GGA-PBE gives TiTa (No. 187) (remark: doubtful: it includes the strain energy of another functional's geometry) a formation energy from the elements of 0.2 eV/atom.
GGA-PBE predicts that wurtzite SnC (P63mc) has a cell volume per atom of 16 Å³/atom.
PW91 gives PbCd3Se2Te2 (Cm) a hole effective mass (harmonic mean over directions) of 0.522 m_e.
PBE+D3(BJ) gives TiVCl6 (No. 162) (ε_[0001] = +0.8%, uniaxial) a magnetic moment of 0.3 Bohr magnetons per atom.
GFN1-xTB (tight binding) gives Ge2Si (No. 156) a cell volume per atom of 24 Å³/atom.
BLYP+D3 predicts that InAl2Bi3 (P3m1) has a B_0 of 38 GPa.
rev-vdW-DF2 predicts that PtTe2 (platinum ditelluride) (No. 164) has a minimum optical phonon frequency ω_min at the Γ point (imaginary modes negative) of 104.6 cm⁻¹.
PET-MAD-S 1.6 (machine-learned potential) gives Li4AsF (No. 166) (remark: without LO-TO splitting) a highest phonon wavenumber at q = 0 (without LO–TO splitting) of 628 cm⁻¹.
GGA-PBEsol predicts that BaSrMo2O6 (No. 123) ((110) in-plane biaxial strain of -1%) (remark: doubtful) has a DOS near E_F (about ±0.2 eV) of 0.350 states/eV per atom and an energy difference ΔE with respect to the unstrained lattice of 3.046 meV/atom.
PET-OMat-S (machine-learned potential) gives W5Mo3 (No. 155) (remark: without LO-TO splitting) a highest phonon wavenumber at q = 0 (without LO–TO splitting) of 257 cm⁻¹.
rev-vdW-DF2 gives WMo3Te8 (No. 187) (ε_[0001] = +2%, uniaxial) a cell volume per atom of 26 Å³/atom.
PBE+U gives K2Tl3FeO4 (No. 72) a formation energy from the elements of -1.1 eV/atom.
GGA-PBE predicts that perovskite Ti3AlN ((001) in-plane biaxial strain of +0.75%) has a cell volume per atom of 14 Å³/atom.
GGA-PBEsol predicts that vacancy-ordered double perovskite cesium hexachlorostannate(IV) (under an applied pressure of 0.5 GPa) has a theoretical direct band gap of 2.522 eV. Experimentally, Cs2SnCl6 (Fm-3m) at ambient pressure has an optical gap of 4.89 eV (powder, diffuse reflectance).
PBE+U predicts that LiNiPO4 (lithium nickel phosphate) (No. 62) has a max. atomic spin moment m_s of 1.810 Bohr magnetons. Measurements on it find an ordered moment of 2.2 μB (olivine, for Ni).
GGA-PBEsol gives PbCd2F6 (I4/mmm) (+1.5% biaxial strain in the (001) plane) a cell volume per atom of 15 Å³/atom.
PBE+D3(BJ) gives BiF3 (Pnma) a formation energy from the elements of -2.5 eV/atom. In experiments on it, the formation enthalpy is -899.6 kJ/mol (solution calorimetry).
LDA gives ZnSiN2 (zinc silicon nitride) (No. 156) a theoretical direct band gap of 0.842 eV.
LDA gives TiTaAl2 (No. 12) a B_0 of 149 GPa.
PBE+D3(BJ) gives HfZrCl6 (No. 149) a DOS near E_F (about ±0.2 eV) of 0.845 states/eV per atom.
GGA-PBE predicts that CsRbSnBr2Cl4 (No. 119) (applied [100]–[001] shear of +4.5%) (remark: doubtful: the differences between the cells may be largely numerical noise or rounding) has a hole effective mass (harmonic mean over directions) of 1.583 m_e.
GGA-PBE gives Li6S2ClI (No. 123) a cell volume per atom of 20 Å³/atom.
SevenNet-0 (machine-learned potential) predicts that a sheet of CdCl2 (remark: without LO-TO splitting) has a highest phonon wavenumber at q = 0 (without LO–TO splitting) of 196 cm⁻¹.
GGA-PBEsol predicts that Sr2InSbS6 (Pmm2) has a formation energy from the elements of -0.9 eV/atom.
GGA-PBEsol predicts that Ag6MgO4 (P63mc) (remark: doubtful) has a DOS near E_F (about ±0.4 eV) of 0.197 states/eV per atom.
GGA-PBEsol predicts that moissanite-6H (silicon carbide) has a lattice parameter a of 3.081 angstrom, a c lattice constant of 15.12 angstrom, a crystal density of 3.216 g/cm³ and a mean NN distance of 1.886 angstrom. Experimentally, it has a = 3.082, c = 15.118 Å (6H, 298 K) and a density of 3.2 g/cm³ (α (6H)).
LDA gives CdIn2Se2Te2 (No. 5) (ε_[100] = +1.5%, uniaxial) a hole effective mass (harmonic mean over directions) of 0.141 m_e, an energy difference ΔE with respect to the unstrained lattice of 1.127 meV/atom and a uniaxial normal stress (compression negative) of 0.812 GPa.
GGA-PBEsol gives B2 YZn (No. 221) a cell volume per atom of 22 Å³/atom. Experiment gives it a volume of 22.56 Å³/atom (diffraction).
HSE06@PBE gives GeSi3 (Pmn21) (+3% biaxial strain in the (010) plane) (remark: doubtful: the step to a band edge, which was taken from another method's bands, may not hold here) a theoretical electronic band gap of 0.9 eV.
SevenNet-0 (machine-learned potential) gives BaCaRu2O6 (No. 44) a cell volume per atom of 13 Å³/atom.
PET-MAD-S 1.6 (machine-learned potential) gives In2AlNAs2 (No. 44) (applied [001]–[010] shear of +1.2%) an energy difference ΔE with respect to the unstrained lattice of 0.474 meV/atom and a shear stress component of 0.563 GPa.
HSE gives In4Se3S (No. 160) ((0001) plane strained biaxially by -2.4%, remaining dimensions unchanged) a theoretical direct band gap of 1.148 eV.